First-principles data

Compound  Symmetry  experimental value  Theory  Atomic volume [Å³/atom]
Ca2PN3  Cmc2_1  -  r2SCAN  14
Ba6N3HI2  P-3m1  -  r2SCAN+rVV10  29
KPd3Bi4  P-3m1  -  PBEsol  26
NaCl-type yttrium monosulfide  -  volume 20.65 Å³/atom (diffraction)  r2SCAN  21
NaNbO2  P-6m2  NaNbO2 (P63/mmc): volume 11.01 Å³/atom (diffraction)  r2SCAN  11
LiAuSb  F-43m  -  r2SCAN  21
RhPdSi  P-62m  -  r2SCAN  14
Cs2KAlCl6  Fm-3m  -  r2SCAN+rVV10  29
BaCdSnAs  P4/nmm  -  r2SCAN  30
K2TeS2  Cmc21  -  r2SCAN  30
Cs2SrPbF6  Pc  -  r2SCAN  22
Ga2ZrCl6  Fm-3m  -  r2SCAN+D4  26
delafossite copper gallium oxide  -  volume 11.32 Å³/atom (diffraction)  r2SCAN  11
KBaCu2P2  P-3m1  -  r2SCAN  23
PbTi2O5  Pmmn  -  r2SCAN  14
beta-GaS  P63/mmc  volume 21.57 Å³/atom (diffraction)  r2SCAN  23
NaCaAs  P-62m  -  r2SCAN  24
Tl2HfSnSe4  C2/c  -  r2SCAN+rVV10  27
ZnGa2SnP4  Pmm2  -  HSE06  22
LiCaBi  Pnma  -  HSE06+D3  24
NaLaSnSe4  P2_1  -  r2SCAN  31
HgGa3  R-3m  -  r2SCAN+rVV10  19
Na2ZrBr6  P-31m  -  rev-vdW-DF2  30
Rb2AsCl5  I4mm  -  r2SCAN+rVV10  30